DFT results

tetragonal NdTeBr (P4/nmm) was studied in DFT-PBE, where its V/N equals 29.9 Å^3/atom.

Within DFT (LDA), tetragonal potassium rhodium phosphide KRh₂P₂ (I4/mmm) is found to have a V/N of 18.7 Å^3/atom. Measurements on KRh2P2 (I4/mmm) find a volume of 19.59 Å³/atom (diffraction).

monoclinic B₃O₄F (Pc) was studied in r2SCAN+rVV10, where its V/N equals 11.6 Å^3/atom.

monoclinic bismuth tellurium bromide (P2₁/m) was studied in r2SCAN+D4, where its V/N equals 36.0 Å^3/atom.

Within DFT-PBE, hexagonal intermetallic YbAuZn (P6₃/mmc) is found to have a V/N of 21.5 Å^3/atom.

hexagonal titanium antimonide Ti₂Sb (P6₃/mmc) was studied in DFT-PBEsol, where its V/N equals 17.6 Å^3/atom.

orthorhombic intermetallic NbGa₂ (Cmmm) was studied in DFT-r2SCAN, where its V/N equals 16.1 Å^3/atom.

Within DFT-r2SCAN, Cs2TlPBr6 (Fm-3m) is found to have a V/N of 36.5 Å^3/atom.

Within DFT-HSE06, tetragonal sodium rhodium fluoride NaRhF₆ (I4̄m2) is found to have a V/N of 15.8 Å^3/atom.

tetragonal intermetallic OsInGa₂ (P4̄2₁m) was studied in DFT-r2SCAN, where its V/N equals 19.4 Å^3/atom.

Within DFT-r2SCAN, orthorhombic NaPbO₄B (Pnma) is found to have a V/N of 13.0 Å^3/atom.

Within DFT-PBE, orthorhombic cerium rhodium silicide CeRh₂Si (Cmcm) is found to have a V/N of 18.4 Å^3/atom. Experiment gives CeRh2Si (Cmcm) a volume of 18.22 Å³/atom (diffraction).

Within DFT-r2SCAN, tetragonal intermetallic HfAg (P4/nmm) is found to have a V/N of 19.3 Å^3/atom.

monoclinic lithium nickel niobium oxide Li₅Ni₂NbO₈ (P2) was studied in DFT-r2SCAN, where its V/N equals 8.8 Å^3/atom.

tetragonal bismuth nickel cobalt oxide Bi₄NiCoO₈ (P4/n) was studied in DFT-r2SCAN, where its V/N equals 14.9 Å^3/atom.

Within HSE06+D3, Cu2BeI4 (I-4) is found to have a V/N of 27.4 Å^3/atom.

monoclinic lithium copper oxide Li₂Cu₂O₃ (C2/c) was studied in DFT-r2SCAN, where its V/N equals 9.2 Å^3/atom.

FeHf(BO3)2 (P-1) was studied in DFT-PBE, where its V/N equals 10.3 Å^3/atom.

SrB4O7 (Fmm2) was studied in DFT-r2SCAN, where its V/N equals 8.3 Å^3/atom. Measurements on SrB4O7 (Pmn21) find a volume of 8.42 Å³/atom (diffraction).

Within DFT-r2SCAN, monoclinic barium plutonium fluoride BaPuF₆ (C2) is found to have a V/N of 14.6 Å^3/atom.

Within DFT-r2SCAN, GdCuAu (Imm2) is found to have a V/N of 20.0 Å^3/atom.

Within HSEsol, wurtzite beryllium selenide (P6₃mc) is found to have a V/N of 16.8 Å^3/atom.

cubic scandium vanadium fluoride ScVF₆ (Fm3̄m) was studied in DFT-r2SCAN, where its V/N equals 15.4 Å^3/atom.

Be3SbN3 (P-3) was studied in r2SCAN+rVV10, where its V/N equals 11.4 Å^3/atom.

Within r2SCAN+rVV10, monoclinic TlRbSbF₅ (Cm) is found to have a V/N of 17.8 Å^3/atom.

orthorhombic rubidium ferrite (Pna2₁) was studied in DFT-r2SCAN, where its V/N equals 17.1 Å^3/atom. Experimentally, RbFeO2 (Pbca) has a volume of 16.86 Å³/atom (298 K, diffraction).

monoclinic Pt₃BrCl₅ (C2/m) was studied in r2SCAN+rVV10, where its V/N equals 24.0 Å^3/atom.

Within r2SCAN+rVV10, RbAlGe2O6 (P-31m) is found to have a V/N of 14.1 Å^3/atom.

orthorhombic barium gallium selenide BaGa₂Se₄ (Cccm) was studied in DFT-PBE, where its V/N equals 30.1 Å^3/atom.

Within DFT-r2SCAN, orthorhombic NaTcO₅P (Pnma) is found to have a V/N of 11.8 Å^3/atom.

rhombohedral silver cobalt sulfide AgCoS₂ (R3m) was studied in r2SCAN+rVV10, where its V/N equals 16.1 Å^3/atom.

monoclinic aluminum molybdenum oxide AlMoO₄ (C2/m) was studied in DFT-r2SCAN, where its V/N equals 9.8 Å^3/atom.